Simulation summary

crystal  symmetry  case  functional  remark  result  experimental value
rutile-type OsO2  -  sheared by +1.8% between the [110] and [001] axes  r²SCAN  -  mean density of states in a window of roughly ±0.2 eV centred on EF 0.399 states/eV per atom; Drude plasma energy ħω_p averaged over directions 3.452 eV; product of resistivity and electron mean free path, averaged over directions 16.63 10⁻¹⁶ Ω m²; strain energy 1.252 meV atom⁻¹; shear stress 2.087 GPa  -
Na2CuRhCl6  R3  -  HSE  without LO-TO splitting  top zone-centre optical mode 328 cm⁻¹  -
Pt1 Si1 Sn2 Sr1  I4mm  -  r²SCAN  -  min. optical phonon freq. at Γ (imag. as negative) 83.24 cm⁻¹  -
Rb2K2SeS  Pmn21  -  PBEsol+D3(BJ)  doubtful: it includes the strain energy of another functional's geometry  E_f -1.2 eV per atom  -
Cl2 K1 N4 Na3  Cm  -  GGA-PBEsol  -  mean density of states in a window of roughly ±0.4 eV centred on EF 0.429 states/eV per atom; arithmetic mean of the Voigt and Reuss shear moduli 12.22 GPa; Young's modulus E in the Hill approximation 31.32 GPa; largest normal-mode wavenumber at the simulation cell's Brillouin-zone center 1882 cm⁻¹; mixing enthalpy with respect to C2/m K2N2Cl and C2/m Na2N2Cl 11.58 meV atom⁻¹; Poisson's ratio (Voigt–Reuss–Hill average) 0.281  -
C1 Ge3 Si2 Sn2  Cmm2  -  r²SCAN  -  mean density of states in a window of roughly ±0.4 eV centred on EF 0.132 states/eV per atom; largest normal-mode wavenumber at the simulation cell's Brillouin-zone center 541.9 cm⁻¹  -
B1 Dy1 Pt1 Rh2  P4/mmm  -  r²SCAN  -  total magnetic moment per atom 1.0 μB/atom  -
Pb2Zn2STe2Se  Pm  -  GGA-PBEsol  -  arithmetic mean of the Voigt and Reuss shear moduli 12.87 GPa; Young's modulus E in the Hill approximation 34.55 GPa; Poisson's ratio (Voigt–Reuss–Hill average) 0.342; speed of sound (longitudinal, polycrystalline) 2.813 km s⁻¹; aggregate shear-wave velocity VS 1.378 km s⁻¹  -
Au2 Mg1 Sr1 Zn2  P-3m1  -  LDA  -  mean density of states in a window of roughly ±0.2 eV centred on EF 0.396 states/eV per atom  -
CaRu2O6  P-31m  -  MACE-MPA-0 (machine-learned potential)  -  elastic constant C44 23.16 GPa; Poisson's ratio (Voigt–Reuss–Hill average) 0.308; speed of sound (longitudinal, polycrystalline) 4.785 km s⁻¹; aggregate shear-wave velocity VS 2.522 km s⁻¹; Debye temperature from elastic constants 354.6 K  -
LuGaB2O6  R-3  -  OFR2  -  mh* (harmonic average over directions) 1.798 mₑ  -
Rh5 Ta3  Cmmm  (001) plane strained biaxially by +0.8%  r²SCAN  -  volume per atom 15 Å³/atom  -
Ga1 In4 P4 Sb1  Imm2  -  GW (G0W0@r2SCAN)  -  calculated minimum direct band gap 0.810 eV  -
Ba1 C1 N2  R-3m  -  LC-ωPBE  -  calculated minimum direct band gap 10.37 eV  -
HgIn2Te4  P-42m  -  GGA-PBEsol  -  E_f -0.3 eV per atom  -
Si2 Ta1 Zr1  P21/m  -  r2SCAN+SOC  -  volume per atom 16 Å³/atom  -
Pb5SeTe4  C2/m  +3% biaxial strain in the (010) plane  LDA  -  volume per atom 33 Å³/atom  -
C1 S2  Cmce  under 1.5 GPa  B3PW91  -  calculated VBM–CBM gap 4.0 eV  -
ZrAlZn  I4mm  -  HSE  -  mean density of states in a window of roughly ±0.2 eV centred on EF 0.430 states/eV per atom; Fermi-surface average of vF 5.825 10⁵ m/s; arithmetic mean of the Voigt and Reuss shear moduli 39.89 GPa; Young's modulus E in the Hill approximation 105.7 GPa; elastic constant C11 166.1 GPa; elastic constant C12 65.50 GPa  -
MgAg2SnSe4  P-42m  +3% uniaxial strain along [001], other dimensions held  r²SCAN  -  min. optical phonon freq. at Γ (imag. as negative) 22.34 cm⁻¹  -
C2 Sr1  C2/m  -  G0W0+BSE  -  lowest direct exciton binding energy 0.835 eV; index of refraction at 589 nm (excitons included) 1.903  -
Sn1 Te4 Ti1  P2/m  -  r2SCAN+D3(BJ)  -  length of lattice vector a 6.466 angstrom; b 3.888 angstrom; c 7.218 angstrom; mass density 6.197 g cm⁻³; average nearest-neighbor distance 2.805 angstrom; mean nearest-neighbour (NN) distance of tin for a coordination number of 6 2.951 angstrom  -
TiIr  Cmmm  -  MACE-MPA-0 (machine-learned potential)  -  arithmetic mean of the Voigt and Reuss shear moduli 64.21 GPa; Young's modulus E in the Hill approximation 175.4 GPa; Poisson's ratio (Voigt–Reuss–Hill average) 0.366; speed of sound (longitudinal, polycrystalline) 4.774 km s⁻¹; aggregate shear-wave velocity VS 2.193 km s⁻¹; Debye temperature from elastic constants 298.8 K  -
ZrTeHBr  R3m  -  r2SCAN+D3(BJ)  -  volume per atom 21 Å³/atom  -
N1 O1 Sb1  I212121  -  PET-OMAD-S (machine-learned potential)  -  arithmetic mean of the Voigt and Reuss shear moduli 11.49 GPa; Young's modulus E in the Hill approximation 29.24 GPa; Poisson's ratio (Voigt–Reuss–Hill average) 0.273; speed of sound (longitudinal, polycrystalline) 2.964 km s⁻¹; aggregate shear-wave velocity VS 1.657 km s⁻¹; Debye temperature from elastic constants 202.1 K  -
Ra2SrWO6  C2/m  -  r²SCAN  -  min. optical phonon freq. at Γ (imag. as negative) 30.34 cm⁻¹; mean electronic dielectric constant ε∞ 4.116; zero-frequency electronic refractive index (directional average) 2.029  -
Cl6 Ga1 Tl1  R-3  -  rev-vdW-DF2  doubtful: it includes the strain energy of another functional's geometry  E_f -0.9 eV per atom  -
F6 Ni2 Sr1  P-31m  -  GGA-PBEsol  without LO-TO splitting  top zone-centre optical mode 456 cm⁻¹  -
Au1 Nb1  P21/m  -  GGA-PBEsol  without LO-TO splitting  top zone-centre optical mode 237 cm⁻¹  -
Bi2 Se2 Te1  Cm  -  vdW-DF3-opt1  -  volume per atom 30 Å³/atom  Bi2 Se2 Te1 (R-3m): volume = 29.43 Å³/atom (diffraction)
Cd2 S2 Se1 Sn1  P3m1  -  HSE  -  E_f -0.5 eV per atom  -
LaCuAuGe2  F222  -  PET-OMat-S (machine-learned potential)  -  volume per atom 20 Å³/atom  -